Simulation summary

[PBE+D3(BJ)] GeSSe (space group P3m1, No. 156) (remark: without LO-TO splitting): highest Γ-point phonon frequency = 373 1/cm
[MACE-MPA-0 (machine-learned potential)] Sr4Bi2O (space group I4/mmm) (remark: without LO-TO splitting): highest Γ-point phonon frequency = 242 1/cm
[GFN1-xTB (tight binding)] ordered Si0.5Ge0.5 (space group P3m1, No. 156), under biaxial strain of -0.8% in the (0001) plane (remark: without LO-TO splitting): highest Γ-point phonon frequency = 450 1/cm [lab value: Si0.5Ge0.5 (diamond-type random alloy, Fd-3m): highest zone-centre phonon = 490 cm⁻¹ (film, 300 K, Raman scattering)]
[PBE+D3(BJ)] F4Sn (space group I4/mmm, No. 139) (remark: without LO-TO splitting): highest Γ-point phonon frequency = 650 1/cm